crystal	space group	case	measured	method	remark	result
monoclinic zirconium orthosilicate	P2/c	at 1.5 GPa	-	r²SCAN+SOC	-	calculated direct gap Eg,dir 4.371 eV
rhombohedral CdZnSe2	R3m	-	-	PET-OMat-S (machine-learned potential)	-	volume per atom 26.7 A^3/atom
trigonal WSSe	P-3m1	+1.2% (0001) biaxial strain	-	GFN1-xTB (tight binding)	-	strain energy per atom 3.425 meV/atom; mean in-plane stress σ∥ (positive = tensile) 2.508 GPa
gallium antimonide	-	using the AlSb cell parameters	unstrained GaSb (F-43m): shear modulus = 34.2 GPa (isotropic average of measured elastic constants), C11 = 88.38 GPa, C12 = 40.37 GPa, C44 = 43.3 GPa (single crystal, 298 K, adiabatic), Poisson's ratio = 0.248 (isotropic average of measured elastic constants); unstrained GaSb (cubic, F-43m): Young's modulus = 76 GPa (298 K)	PBE	-	modulus of rigidity (Hill average) 28.36 GPa; E_Hill 70.30 GPa; C11 71.99 GPa; C12 31.47 GPa; C44 35.53 GPa; Voigt-Reuss-Hill Poisson ratio ν_VRH 0.239
hexagonal SnGe	P6_3/mmc	-	-	r2SCAN	-	density of states N(E) averaged over approximately EF ± 0.2 eV 0.468 states/eV per atom
tungsten	-	-	volume = 15.85 Å³/atom (298 K, diffraction)	PBEsol	-	volume per atom 15.7 A^3/atom
orthorhombic Ba2SrTi3O9	Cmmm	-	-	rigid-ion Morse (force field)	without LO-TO splitting	top zone-centre optical mode 695 cm^-1
arsenic(III) sulfide	-	2D slab	-	PBE0@PBE	-	calculated direct gap Eg,dir 2.573 eV
GeBi2SeTe3	-	2D slab	-	PBE	doubtful	E_vac − E_CBM 5.24 eV
tetragonal Fe3Co2Pd	P4/mmm	-	-	PBEsol	-	magnetization M 1.99 μB per atom
zinc-blende CdTe	F-43m	-	volume = 34.01 Å³/atom (diffraction)	r2SCAN	-	volume per atom 35.3 A^3/atom
CdZn2Sc2O6	R3m	-	-	PBEsol	-	volume per atom 12.8 A^3/atom
soda niter (sodium nitrate)	-	at 2 GPa	-	HSE06@PBE	-	calculated direct gap Eg,dir 5.522 eV
rhombohedral TaCr4C5	R-3m	non-spin-polarized	-	PBE	doubtful: it includes the strain energy of another functional's geometry	energy referenced to the state obtained from a ferromagnetic (FM) initial guess 64.19 meV per Cr atom
Na2BiSbO6	R3	-	-	PBE	-	electron effective mass m* 0.42 m₀
Ga6Al2NP7	Pm	-	-	HSE06@PBE	-	calculated direct gap Eg,dir 1.450 eV
HfZr3O8	I-42m	+0.5% uniaxial strain along [001]	-	PBE	-	strain energy per atom 0.145 meV/atom; uniaxial normal stress (compression negative) 1.199 GPa
tetragonal Ba2HfPbO6	P4/mmm	uniaxially strained by +3% along [100]	-	PBE	-	unit-cell edge length c 8.473 Å; mass per unit volume 7.934 g/cm3; avg. NN distance rNN 2.291 Å; shortest Hf–neighbor distance in the first coordination shell 2.058 Å; d_max from Hf to its first coordination shell 2.200 Å; mean strain normal to the load axis -0.625 %
hexagonal Zr2Ni12P7	P-6	-	-	PBE	-	magnetization M 0.00 μB per atom
rutile (titania)	-	sheared by +1.5% between the [001] and [100] axes	-	Buckingham (force field)	-	strain energy per atom 0.873 meV/atom; shear stress τ 1.841 GPa
orthorhombic vanadium(III) oxide chloride	Pmmn	-2.4% (001) biaxial strain	-	r²SCAN+D3(BJ)	-	magnetization M 0.67 μB per atom
trigonal Sb3B5N8	P3m1	-	-	LDA	doubtful: it includes the strain energy of another functional's geometry	ΔEf -0.01 eV atom⁻¹
tetragonal SnPb3Se3Te	P4mm	-	-	rev-vdW-DF2	-	ΔEf -0.49 eV atom⁻¹
orthorhombic Ta2S5	Pbam	-	-	PBE	-	volume per atom 27.5 A^3/atom